Computed values

Crystal  Space group  Case  Theory  Remark  ω_max(Γ) [cm⁻¹]  lab value
3R-cuprous aluminate  -  -  BEEF-vdW  without LO-TO splitting  730  highest zone-centre phonon 773 cm⁻¹ (delafossite 3R, powder, 300 K, Raman spectroscopy)
InZnSr4  #123  -  DFT-r2SCAN  without LO-TO splitting  110  -
1T-titanium disulfide  #164  -2% uniaxial strain along [11-20]  rVV10  without LO-TO splitting  355  -
ordered Cs0.5Li2.5Bi  #156  -  SG4  without LO-TO splitting  435  -
Sr2NaAsO  #123  -  SevenNet-l3i5+D3(BJ) (machine-learned potential)  without LO-TO splitting  389  -
PtIrRuV  #47  on the lattice of VFeIrPt  DFT-PBEsol  without LO-TO splitting  260  -
Sn2CdPbSe4  #12  +3% biaxial strain in the (010) plane  DFT-HSE06  without LO-TO splitting  153  -
GaMn3Hf2  #166  +0.5% biaxial strain in the (0001) plane  DFT-HSE06  without LO-TO splitting  334  -
Rh3Co  Pm-3m  -  optB86b-vdW  without LO-TO splitting  218  -
PbLi4Sb2  #166  -  DFT-r2SCAN  without LO-TO splitting  346  -
InAgPdPt  #47  -  DFT-PBEsol  without LO-TO splitting  193  -
Ba4PBiO  #107  +0.75% shear strain between [100] and [001]  DFT-HSE06  without LO-TO splitting  285  -
Ba6S5Te  #12  -  PET-OMAD-S (machine-learned potential)  without LO-TO splitting  212  -
lithium peroxide  #136  -1% biaxial strain in the (001) plane  DFT-PBEsol  without LO-TO splitting  882  unstrained LiO (P63/mmc): highest zone-centre phonon 790 cm⁻¹ (powder, Raman)
CsCl-type LiPd  Pm-3m  +3% biaxial strain in the (111) plane, other dimensions held  PET-MAD-S 1.6 (machine-learned potential)  without LO-TO splitting  376  -
Hg3Ni2Zr  #191  -  N12  without LO-TO splitting  260  -
AlGaCdSSe3  #1  +2% biaxial strain in the (001) plane, other dimensions held  DFT-r2SCAN  without LO-TO splitting  402  -
BaScTe2F  P4/mmm  -  PET-MAD-S 1.6 (machine-learned potential)  without LO-TO splitting  260  -
CaC2-III  C2/m  -  r2SCAN+D3(BJ)-ATM  without LO-TO splitting  1938  CaC2 (I4/mmm): highest zone-centre phonon 1858 cm⁻¹ (Raman)
ordered Cs0.4Li0.6At  #12  +3.6% biaxial strain in the (100) plane, other dimensions held  DFT-PBEsol  without LO-TO splitting  279  -
InCuHf  #194  -  MACE-MPA-0 (machine-learned potential)  without LO-TO splitting  200  -
half-Heusler PtHfGe  -  -  PET-OMat-S (machine-learned potential)  without LO-TO splitting  172  -
Cu2Ni3  #166  at 8 GPa  DFT-r2SCAN  without LO-TO splitting  303  -
A15 PtNb3  -  -  DFT-r2SCAN  without LO-TO splitting  258  -